Computed values

[r2SCAN+U] Mo2O5 (Pnna, orthorhombic): volume per atom = 20 Å³/atom
[r2SCAN meta-GGA] Mg2Al2O5 (Pbam): density ρ = 3.80 g/cc, energy above the lowest-energy combination of other phases = 98 meV atom⁻¹, atomisation energy per atom = 5.85 eV atom⁻¹
[HSE06 hybrid DFT] Ra4BaThMo2O12 (P-1, triclinic): B = 105 GPa, shear modulus (HSE06) = 39 GPa, Young's modulus calculated with HSE06 = 105 GPa
[r2SCAN meta-GGA] rutile-type PdF2 (P42/mnm): volume per atom = 14 Å³/atom; vs measured: volume 13.64 Å³/atom (diffraction)
[r2SCAN meta-GGA] Ba9B60O20 (P21, monoclinic): density ρ = 4.12 g/cc, energy above the lowest-energy combination of other phases = 47 meV atom⁻¹, atomisation energy per atom = 6.32 eV atom⁻¹
[r2SCAN meta-GGA] Zr3TiO6 (R3, rhombohedral): density ρ = 5.62 g/cc, energy above the lowest-energy combination of other phases = 232 meV atom⁻¹, atomisation energy per atom = 7.04 eV atom⁻¹, D(E_F) = 0.20 per eV per atom
[r2SCAN meta-GGA] Ba2SrAl2N4 (P2/c, monoclinic): density ρ = 5.10 g/cc, energy above the lowest-energy combination of other phases = 12 meV atom⁻¹, atomisation energy per atom = 4.72 eV atom⁻¹
[HSE06 hybrid DFT] FeRhO3 (P63/mmc, hexagonal): volume per atom = 11 Å³/atom
[r2SCAN+rVV10] TiTa4Se5S3 (P63mc, hexagonal): E_f = -1.2 eV atom⁻¹
[r2SCAN meta-GGA] LaZr2TiN5 (Pnma, orthorhombic): E_f = -1.8 eV atom⁻¹
[r2SCAN meta-GGA] Cu3HfO5 (C2, monoclinic): maximum local magnetic moment = 0.61 μB, saturation magnetic polarisation J_s = 0.00 T, energy of the lowest non-ferromagnetic order relative to the ferromagnetic state = -34 meV per magnetic atom
[r2SCAN+U] YNiCoO4 (I-4m2, tetragonal): E_f = -2.0 eV atom⁻¹